[DFT (r2SCAN)] CaLu2O4 (Fd-3m): bulk modulus K = 127 GPa
[DFT (PBEsol)] Lu4AlSiNO8 (P21/c): bulk modulus K = 150 GPa
[PET-OMAD-S (machine-learned potential)] Be3Zn3Se4Te2 (P3m1): bulk modulus K = 62 GPa
[PET-OMat-S (machine-learned potential)] Hg2SeTe (R3m): bulk modulus K = 36 GPa
[PET-MAD-S 1.6 (machine-learned potential)] Cu2ZnGeS4 (Ama2): bulk modulus K = 72 GPa
[EAM (force field)] FeNi8Cu2 (C2/m): bulk modulus K = 162 GPa
[DFT (r2SCAN)] InGaSb2 (P-4m2): bulk modulus K = 53 GPa
[DFT (LDA)] SrLiSeF (P4/nmm): bulk modulus K = 55 GPa
[MACE-MPA-0 (machine-learned potential)] CrPtAl (P63/mmc) (remark: not the ground state): bulk modulus K = 141 GPa
[SevenNet-0 (machine-learned potential)] TaRuNiPt (Pmmm): bulk modulus K = 253 GPa
[hybrid DFT (HSE06)] YPd2Al (P63/mmc): bulk modulus K = 108 GPa
[MACE-MPA-0 (machine-learned potential)] Lu2AsTe (P63/mmc): bulk modulus K = 61 GPa
[PET-OMat-S (machine-learned potential)] Mn2Mg5Ga (Pbam): bulk modulus K = 43 GPa
[PET-OMat-S (machine-learned potential)] V2Pt3 (Cmcm), cell parameters taken from V2Ni3: bulk modulus K = 658 GPa
[PET-OMAD-S (machine-learned potential)] disodium oxide (Pnma): bulk modulus K = 42 GPa [observed: Na2O (Fm-3m): bulk modulus 55.6 GPa (synchrotron powder X-ray diffraction in a diamond anvil cell)]
[DFT (PBEsol)] PdAuAgSn2 (P3m1): bulk modulus K = 103 GPa
[EAM (force field)] TaCo6Ag5 (Cmmm) (remark: doubtful: it relaxed to a cell whose proportions differ from the given one's by over 8%): bulk modulus K = 151 GPa
[PET-OMAD-S (machine-learned potential)] CaMg2BN3 (I4/mmm): bulk modulus K = 103 GPa
[DFT (PBEsol)] CaAuO2 (Cmmm): bulk modulus K = 114 GPa
[SevenNet-l3i5 (machine-learned potential)] Ca2Ir4LiSi3 (P-4m2): bulk modulus K = 152 GPa
[DFT (r2SCAN)] Mg4La2PtZn (Amm2): bulk modulus K = 53 GPa
[r2SCAN+D3(BJ)] C5H8Cl8V2O5 (P21/c), cell parameters taken from C5H8Cl8Nb2O5: bulk modulus K = 3 GPa
[DFT (r2SCAN)] Ni2AgPb (P4/mmm): bulk modulus K = 131 GPa
[PET-MAD-S 1.6+D3(BJ) (machine-learned potential)] Fr2HfH6 (P-3m1): bulk modulus K = 13 GPa
[PBEsol+D3] NaCaP (F-43m): bulk modulus K = 39 GPa
[DFT (PBEsol)] SrPbHgO2Cl2 (Cm), cell parameters taken from BaPbHgO2Cl2: bulk modulus K = 27 GPa
[PET-MAD-S 1.6 (machine-learned potential)] Hf6InBi (Pm-3): bulk modulus K = 102 GPa
[SevenNet-l3i5 (machine-learned potential)] Ca3PbH2 (Cmcm): bulk modulus K = 33 GPa
[SevenNet-l3i5 (machine-learned potential)] Zr3TiIn2C2 (P3m1): bulk modulus K = 109 GPa
[r2SCAN+D3(BJ)] GaGeS3 (P-31m): bulk modulus K = 40 GPa
[DFT (r2SCAN)] CaMg6Lu (P-6m2): bulk modulus K = 38 GPa
[hybrid DFT (HSE06)] W2Pd3Pt3 (C222): bulk modulus K = 289 GPa